Calculated properties

At the HSE06 level, a (001) surface slab of Ba4PbAt4 (~11 Å thick, indexed on the ordered crystal's axes, outermost At replaced by Cl) shows a calculated direct gap Eg,dir of 0.984 eV.
According to r²SCAN, a 2D slab of V2O5 (vanadium(V) oxide) (C2/m) (2-layer slab) has a calculated direct gap Eg,dir of 2.488 eV. In experiments on bulk V2O5 (Pmmn), the smallest direct gap is 2.3 eV (powder, diffuse reflectance).
At the MS2 level, the RbKNaSb (110) surface (F-43m) (5.8 Å thick) shows a calculated direct gap Eg,dir of 0.330 eV.
At the HSE06@PBE level, the (110) face of Rb2SiF6 (rubidium fluorosilicate) (Fm-3m) (11.9 Å thick) shows a calculated direct gap Eg,dir of 8.714 eV.
At the rVV10 level, a 2D slab of Sc2Bi2Sb2Te9 (Cm) (1L nanosheet) shows a calculated direct gap Eg,dir of 1.088 eV.
According to r²SCAN, the RbSb (100) surface (P212121) (10.8 Å thick) has a calculated direct gap Eg,dir of 0.208 eV. Experiment gives bulk RbSb (P212121) a band gap of 0.88 eV.
According to r²SCAN, the (11-20) surface of Rb2LiIrH6 (P-3m1) (5.9 Å film) has a calculated direct gap Eg,dir of 2.897 eV.
According to HSE06, the Ba2CN2Br2 (010) surface (C2/m) (4.6 Å thick) has a calculated direct gap Eg,dir of 4.170 eV.
According to r2SCAN+D4, InAl2NP2 (Imm2) has a calculated direct gap Eg,dir of 1.341 eV.
According to HISS, Hf2N2Se (Immm) has a calculated direct gap Eg,dir of 3.482 eV.
According to r2SCAN+rVV10, a sheet of InSeF (C2/m) (1 layer) has a calculated direct gap Eg,dir of 2.405 eV.
According to BEEF-vdW, the Hg2Zn3S4Se (010) surface (Cm) (3.9 Å thick) has a calculated direct gap Eg,dir of 1.968 eV.
At the HSE03 level, InAlTe3 (P21/c) shows a calculated direct gap Eg,dir of 1.310 eV.
At the HSE06 level, the Al2BAs3 (010) surface (Imm2) (5.7 Å thick) shows a calculated direct gap Eg,dir of 1.037 eV.
At the HISS+SOC level, the RaCa2Sb2 (11-20) surface (P-3m1) (10.3 Å thick) shows a calculated direct gap Eg,dir of 1.827 eV.
According to HSE06, the Cd4ZnSeTe4 (100) surface (I-4m2) (9.0 Å thick) has a calculated direct gap Eg,dir of 2.122 eV.